DFT results

Task: estimate the PBEsol result for a (010) slab of PdSr2O3 (Immm, no. 71) (thickness t = 6.0 Å).
Answer: surface energy 1.20 J/m²

Task: estimate the PBE result for a (100) slab of Cu3SbSe4 (I-42m, no. 121) (thickness t = 8.6 Å).
Answer: surface energy 0.49 J/m²

Task: estimate the LDA result for a (110) slab of InSc2Y2N5 (I4/mmm, no. 139) (thickness t = 4.7 Å).
Answer: ionization potential 3.67 eV

Task: estimate the r2SCAN result for ZnGeN2 (R-3m).
Answer: volume 9.5 Å³ per atom
Experiment gives ZnGeN2 (Pna21) a volume of 11.40 Å³/atom (diffraction).

Task: estimate the PW91 result for PtPdGeSi (Pmn21, no. 31).
Answer: density of states within about 0.2 eV of the Fermi level 0.255 states/eV per atom

Q: What does BLYP give for TiZrN2 (R-3m, no. 166)?
A: The density of states within about 0.4 eV of the Fermi level is 0.414 states/eV per atom.

Q: What does PET-OMat-S (machine-learned potential) give for the (10-10) surface of GaSn (P63/mmc) (3.8 Å film)?
A: The surface energy is 0.49 J/m².

Task: estimate the r2SCAN result for the (010) surface of ScCoSi (Pnma) (4.0 Å film).
Answer: density of states within about 0.2 eV of the Fermi level 0.825 states/eV per atom

Q: What does r2SCAN give for the (100) surface of ZrTiSn2 (Pmn21) (6.3 Å film)?
A: The work function is 3.99 eV.

Q: What does PBE give for a (11-20) slab of Al5In2 (R-3m, no. 166) (thickness t = 4.6 Å)?
A: The mean distance to the nearest neighbour is 2.870 Å, the distance between the film's outermost nuclei is 3.663 Å and the shortest distance between two atoms is 2.744 Å.

Task: estimate the PBEsol result for a (001) slab of Nb2ZrCN2 (I4/mmm, no. 139) (thickness t = 6.7 Å).
Answer: density of states within about 0.2 eV of the Fermi level 0.328 states/eV per atom

Q: What does PBEsol give for CaNaHSiO4 (P21, no. 4)?
A: The lattice constant a is 5.394 Å, the lattice constant b is 7.029 Å and the lattice constant c is 5.463 Å.
As measured, it has a = 5.708, b = 7.05, c = 5.469 Å (powder, diffraction, on the paper's own axes).